First-principles data

zincblende AlP [F-43m], cadmium-for-aluminum substitution (Cd_{Al}), 1 in 27 by PBE0 => theoretical width of the largest electronic gap close to EF 1.843 eV, theoretical highest occupied to lowest unoccupied eigenvalue gap 0.816 eV, maximum local spin moment 0.074 Bohr magnetons; vs experimental value: undoped AlP (zincblende, F-43m): band gap = 2.41 eV (300 K, indirect)
Li2AgAl3O6 [C2/m], neutral oxygen vacancy (V_{O}) (site 3 of 3), 36-atom cell by SCAN => theoretical width of the largest electronic gap close to EF 1.765 eV, theoretical highest occupied to lowest unoccupied eigenvalue gap 1.765 eV
BaCaF4 [R-3m] by PBE+D3(BJ) => theoretical width of the largest electronic gap close to EF 6.305 eV, theoretical highest occupied to lowest unoccupied eigenvalue gap 6.305 eV
GeC3O8 [C2] by mBJ => theoretical width of the largest electronic gap close to EF 6.366 eV, theoretical highest occupied to lowest unoccupied eigenvalue gap 6.366 eV
Ge5SiN8 [I-4], oxygen-for-nitrogen substitution (O_{N}) (next to 2 Ge and 1 Si), 12.5% O by r2SCAN => theoretical width of the largest electronic gap close to EF 1.155 eV, theoretical highest occupied to lowest unoccupied eigenvalue gap 0.000 eV
Ga3AlO6 [R3], neutral oxygen vacancy (V_{O}) (site 1 of 2), 40-atom cell by r²SCAN+D4 => theoretical width of the largest electronic gap close to EF 3.445 eV, theoretical highest occupied to lowest unoccupied eigenvalue gap 3.445 eV; vs experimental value: Al0.5Ga1.5O3 (alloy, monoclinic beta, C2/m): band gap = 5.15 eV (film, XPS energy loss onset)
NaCl-type BaO, strontium-for-barium substitution (Sr_{Ba}), 1 in 16 by HSE06@PBE => theoretical width of the largest electronic gap close to EF 3.542 eV, theoretical highest occupied to lowest unoccupied eigenvalue gap 3.542 eV; vs experimental value: undoped BaO (Fm-3m): band gap = 4.2 eV (single crystal)
B-Nb2O5, neutral oxygen vacancy (V_{O}) (next to 3 Nb), 28-atom cell by HSE06@PBE => theoretical width of the largest electronic gap close to EF 3.299 eV, theoretical highest occupied to lowest unoccupied eigenvalue gap 0.814 eV; vs experimental value: undoped Nb2O5 (phase not stated): band gap = 3.49 eV
Ga3AlSb4 [Pmm2] by r2SCAN => theoretical width of the largest electronic gap close to EF 0.689 eV, theoretical highest occupied to lowest unoccupied eigenvalue gap 0.689 eV
NbVO5 [Cm], neutral niobium antisite on the vanadium site (Nb_{V}), 28-atom cell by PBE => theoretical width of the largest electronic gap close to EF 1.747 eV, theoretical highest occupied to lowest unoccupied eigenvalue gap 1.747 eV
MgCdZn2O4 [Pm], copper-for-zinc substitution (Cu_{Zn}) (site 1 of 2), 25% Cu by HSE06 => theoretical width of the largest electronic gap close to EF 2.205 eV, theoretical highest occupied to lowest unoccupied eigenvalue gap 2.205 eV, net spin magnetic moment per cell 1 Bohr magnetons, maximum local spin moment 0.777 Bohr magnetons
WMo3Se7Te [P1], sulfur-for-selenium substitution (S_{Se}) (site 1 of 7), 1 in 14 by PBE+D3(BJ) => theoretical width of the largest electronic gap close to EF 0.703 eV, theoretical highest occupied to lowest unoccupied eigenvalue gap 0.703 eV